Computed values

As measured, CuAlSe2 (I-42d) has a volume of 21.54 Å³/atom (diffraction). We ran HSE06 on chalcopyrite CuAlSe2 (space group I-42d) and found that its V/N is 22 Å³/atom.
When MgScCu4 (space group F-43m) (+1% uniaxial strain along [111]) is calculated with SevenNet-l3i5 (machine-learned potential), the E(ε) − E(0) is 0.523 meV atom⁻¹ and the stress along the uniaxial loading direction (positive for tension) is 1.143 GPa.